Calculated properties

compound; space group; system; theory; remark; result; measured
ZnInAlS4; I-4; -; PET-MAD-S 1.6+D3(BJ) (machine-learned potential); -; formation energy -1.1 eV per atom; -
Li₄TiCO₆; C2; -2% biaxial strain in the (001) plane; MACE-MPA-0 (machine-learned potential); -; "energy relative to the unstrained cell 3.258 meV/atom; mean in-plane stress, positive in tension -2.557 GPa"; -
TaVC₂; P6̄m2; +1% uniaxial strain along [0001]; PBE; doubtful; mean Fermi velocity 3.404 10⁵ m/s; -
cubic SrTiO₃; Pm3̄m; +3% uniaxial strain along [001], other dimensions held; PBE; -; lowest optical phonon at the zone centre (negative if imaginary) -242.3 cm⁻¹; -
TaW₂Mo₃; Pm; +0.75% uniaxial strain along [100]; EAM (force field); -; volume 16 Å³ per atom; -
L12 PtNi₃; -; -; PBE; -; net magnetic moment 0.6 μB per atom; saturation moment per atom 0.415 μB (Cu3Au type, 0 K, ordered state)
TiTaNbCo₉; P4mm; -1% biaxial strain in the (001) plane; PET-OMat-S (machine-learned potential); -; "energy relative to the unstrained cell 2.143 meV/atom; mean in-plane stress, positive in tension -2.961 GPa"; -
CrMnPt2Cd2; Pm; -; PBE; -; formation energy 0.1 eV per atom; -
YNbO₄; P2/c; -1% biaxial strain in the (010) plane; SevenNet-l3i5 (machine-learned potential); -; volume 13 Å³ per atom; unstrained YNbO4 (C2/c): volume 12.36 Å³/atom (diffraction)
ordered In₀.₅Ga₀.₃₇₅Al₀.₁₂₅N; P4̄; -; GFN1-xTB (tight binding); -; elastic constant C44 49.06 GPa; -
C15 ScAl₂; Fd3̄m; -; MACE-MPA-0 (machine-learned potential); -; volume 18 Å³ per atom; -
K₂MnF₆; Fm3̄m; -; PBEsol; -; formation energy -2.7 eV per atom; -
ordered NiGe₀.₂₅Si₀.₇₅; Cmc2₁; -; PET-OMat-S (machine-learned potential); doubtful: it relaxed to a cell whose proportions differ from the given one's by over 8%; formation energy -0.4 eV per atom; -
LaScO₃; P3m1; -; PBE; -; mean electron effective mass 1.06 electron masses; -
2H-WSe₂; P6₃/mmc; +1.5% biaxial strain in the (0001) plane; PBE+D3(BJ); -; "energy relative to the unstrained cell 6.164 meV/atom; mean in-plane stress, positive in tension 3.303 GPa"; -
Ga2B3As5; R3m; -; r²SCAN; -; formation energy 0.0 eV per atom; -
Ca₂CuSbO₄; P4/mmm; -; PBE; -; volume 14 Å³ per atom; -
CuScAsCl; -; nanosheet; LDA; -; "lattice constant a 3.727 Å; mean distance to the nearest neighbour 2.425 Å; height between the outermost atoms 3.962 Å"; -
PdCo; P3m1; -; PBEsol; -; net magnetic moment 1.1 μB per atom; PdCo (alloy, Fm-3m): saturation moment per atom 1.165 μB (magnetic induction)
CaTiO₃; R3m; on the lattice of SrTiO3; B3LYP; -; computed band gap 4.2 eV; unstrained CaTiO3 (perovskite, Pnma): band gap 3.56 eV
Y6ScInN8; C2/m; +2% biaxial strain in the (001) plane; PBEsol; -; mean electron effective mass 0.31 electron masses; -
IrRuSi₂; Pmn2₁; -; SCAN; -; computed band gap 0.0 eV; -
Te; Pm3̄m; -1.2% biaxial strain in the (001) plane; PBEsol; -; volume 31 Å³ per atom; unstrained Te (P3121): volume 33.99 Å³/atom (diffraction)
Sb2GeO5; Cmc21; +0.75% shear strain between [100] and [001]; MACE-MPA-0+D3(BJ) (machine-learned potential); -; "energy relative to the unstrained cell 0.036 meV/atom; shear stress 0.111 GPa"; -